According to PBEsol+DMFT, RuAl₂ (I4/mmm, tetragonal) has a largest long-lived d-shell local moment in the paramagnetic state of 0.063 μB, a maximum instantaneous local moment of a d shell of 1.383 μB and an effective mass enhancement of 1.097. According to mTASK, WSBr₄ (tungsten sulfide tetrabromide) (P-1, triclinic) (at 1 GPa) has a calculated minimum vertical band gap of 2.072 eV. At the SevenNet-l3i5 (machine-learned potential) level, CuNbO₃ (C2/m, monoclinic) shows a Voigt–Reuss–Hill shear modulus of 23.58 GPa, a VRH-averaged elastic modulus E of 62.27 GPa, a VRH Poisson's ratio of 0.320, an isotropic aggregate V_P of 4.407 km s⁻¹, a polycrystalline shear wave velocity of 2.267 km s⁻¹ and a Debye temperature from elastic constants of 307.9 K. At the LDA level, NbW4CrN6 (P-6m2) (spins ferromagnetic) shows a calculated energy band gap of 0.00 eV. At the HSE06 level, Sr₂CN₂Cl₂ (P-3m1, trigonal) shows an effective mass of electrons of 0.75 m₀. At the PBEsol level, SrAuNi₄ (P-6m2, hexagonal) shows an average volume per atom of 15.3 A^3/atom. At the r2SCAN level, Cs₂Rb₂Au₂PAs (Pm, monoclinic) shows a volumetric mass density of 5.664 g/cm³, a ⟨d_NN⟩ of 3.009 Å, an a-axis lattice constant of 6.400 Å, a b-axis length of 6.646 Å, a cell parameter along the c axis of 6.848 Å and a lattice angle β of the conventional cell of 109.5 deg. At the PBEsol level, Hf₂Co₃NiSi₄ (P-4m2, tetragonal) shows a bulk modulus B of 197 GPa. According to HSE06, HfO2 (Pbcn) (+1.5% uniaxial strain along [001], other dimensions held) (remark: doubtful: two programs disagree under PBEsol) has a ΔE vs. the undeformed cell of 2.572 meV/atom. At the r2SCAN level, In6GaP7 (R3) shows an average volume per atom of 24.9 A^3/atom. At the HSE06 level, CaZnCdTeO₆ (R3, rhombohedral) shows an average volume per atom of 12.5 A^3/atom. According to HSE06, CoB (cobalt monoboride) (I4₁/amd, tetragonal) (+1% biaxial strain in the (001) plane) has a calculated energy band gap of 0.00 eV. Experiment gives unstrained CoB (Pnma) a band gap of 0 eV (a metal, no gap). According to HSE06, Nb₅Ni₂ (I4/mmm, tetragonal) (at 8 GPa) has a density of states N(E) averaged over approximately E_F ± 0.2 eV of 0.756 states/eV per atom. According to r2SCAN, Y₃TiCo₈ (R3m, rhombohedral) (at 2.5 GPa) (remark: doubtful) has a net magnetization of 0.60 μB per atom. At the PET-OMat-S (machine-learned potential) level, Y2CrMoCSi2 (Cm) shows a Voigt–Reuss–Hill shear modulus of 72.09 GPa, a VRH-averaged elastic modulus E of 183.8 GPa, a VRH Poisson's ratio of 0.275, an isotropic aggregate V_P of 6.443 km s⁻¹, a polycrystalline shear wave velocity of 3.591 km s⁻¹ and a Debye temperature from elastic constants of 465.6 K. According to PBEsol, Ta₂MoPd₉ (P4/mmm, tetragonal) (+3.6% biaxial strain in the (001) plane) has an a-axis lattice constant of 4.057 Å, a cell parameter along the c axis of 11.22 Å, a volumetric mass density of 12.73 g/cm³, a ⟨d_NN⟩ of 2.723 Å, a shortest Pd–neighbor distance in the first coordination shell of 2.686 Å and a longest Pd bond length in the first coordination shell of 2.870 Å. According to PBEsol, Pr2MnIr2 (C2/m) has a volumetric mass density of 12.16 g/cm³, a ⟨d_NN⟩ of 2.678 Å, an a-axis lattice constant of 7.040 Å, a b-axis length of 8.298 Å, a cell parameter along the c axis of 7.014 Å and a lattice angle β of the conventional cell of 105.9 deg. At the PBEsol level, Sr2ErPt4Si3 (P-4m2) (-2% biaxial strain in the (001) plane) shows an a-axis lattice constant of 4.212 Å, a cell parameter along the c axis of 10.83 Å, a volumetric mass density of 10.43 g/cm³, a ⟨d_NN⟩ of 2.635 Å, a shortest Si–neighbor distance in the first coordination shell of 2.400 Å and a longest Si bond length in the first coordination shell of 2.978 Å. According to PBEsol, V₃Se (I-42m, tetragonal) (on the lattice of V3S) has a calculated energy band gap of 0.00 eV. At the HISS level, Sc₈Pt₄Cu₂ZnCd (P2/m, monoclinic) (-2.4% biaxial strain in the (001) plane) shows a density of states N(E) averaged over approximately E_F ± 0.4 eV of 0.419 states/eV per atom. According to G0W0+BSE, Sr₃Sb₂O₈ (R-3m, rhombohedral) has a ground-state direct-exciton binding energy of 0.906 eV and a 589 nm refractive index with excitonic contributions included of 1.856. According to rVV10, SnSc₆Te₁₀ (R-3m, rhombohedral) (+3% biaxial strain in the (0001) plane) has an average volume per atom of 32.3 A^3/atom. According to GFN1-xTB (tight binding), WS₂ (tungsten(IV) sulfide) (P-6m2, hexagonal) (+0.75% biaxial strain in the (0001) plane) (remark: doubtful: it relaxed to a cell whose proportions differ from the given one's by over 8%) has an average volume per atom of 17.7 A^3/atom. As measured, unstrained WS2 (R3m) has a volume of 17.74 Å³/atom (diffraction). At the MACE-MPA-0 (machine-learned potential) level, Hf₅Fe₄Ga (P4/mmm, tetragonal) shows a Voigt–Reuss–Hill shear modulus of 58.58 GPa, a VRH-averaged elastic modulus E of 152.8 GPa, an elastic constant C11 of 229.3 GPa, an elastic constant C12 of 61.17 GPa, an elastic constant C13 of 102.6 GPa and an elastic constant C33 of 177.8 GPa.